We ran r2SCAN+U+rVV10 on triclinic Na2CuV2F14 (space group P-1, no. 2) and found that its calculated least direct gap is 0.53 eV. We ran r2SCAN meta-GGA on tetragonal NiAu2Zn (space group P4/mmm, no. 123) and found that its shear modulus is 46 GPa and its Young's modulus is 127 GPa. When rhombohedral CsRb2BiF6 (space group R3, no. 146) is calculated with DFT (PBEsol), the volume is 23 Å³ per atom. When monoclinic sodium tetrahydroaluminate (NaAlH4) (space group C2, no. 5) is calculated with DFT (PBE), the volume is 14 Å³ per atom. As measured, NaAlH4 (I41/a) has a volume of 11.92 Å³/atom (diffraction). We ran HSE06 hybrid DFT on rhombohedral KInO2 (space group R-3m, no. 166) and found that its calculated least direct gap is 3.87 eV. We ran r2SCAN+D4 on (SBr2Cl)(SO3Br) (space group P-1) and found that its formation energy is -0.6 eV per atom. We ran r2SCAN+rVV10 on monoclinic Ac3O3I2Cl (space group P21/m, no. 11) (spin polarisation off) and found that its volume is 26 Å³ per atom. When tetragonal Li4LaAl8 (space group I4/mmm, no. 139) is calculated with DFT (PBE), the volume is 18 Å³ per atom. We ran the RPA on the volume (on PBE's orbitals) on hexagonal copper cyanide (CuCN) (space group P63mc, no. 186) and found that its volume by the RPA is 12.13 Å³ per atom. When tetragonal GdFe2Si2 (space group I4/mmm, no. 139) is calculated with r2SCAN meta-GGA, the bulk modulus is 126 GPa. When RbTlMg2F6 (space group Fm-3m) is calculated with r2SCAN0, the net magnetic moment is 0.0 μB per atom. We ran DFT (PBE) on monoclinic CsCr5Te2Se6 (space group C2/m, no. 12) and found that its largest atomic moment is 2.86 μB, its magnetisation is 0.52 T and its lead of parallel spins over the best other order is 0.0 meV per magnetic atom.